DFT results

Crystal, Space group, System, Method, Result, measured
SrCa2MoO6, P-1, -, r²SCAN, cell volume per atom 14 Å3/atom, -
GaFeLa2O6, "P21/c, monoclinic", -, HSE, total magnetic moment per atom 0.0 μB/atom, -
MnCuO2, "C2/m, monoclinic", -, r2SCAN+U, bulk modulus B 129 GPa, "bulk modulus = 116 GPa (monoclinic distorted delafossite, powder, synchrotron XRD in diamond anvil cell)"
BSe, "R-3m, rhombohedral", H_i, "the study of a defect (r2SCAN+rVV10, against HSE06's band edges)", defect formation energy at mid-gap under the most favorable growth conditions 2.73 eV, -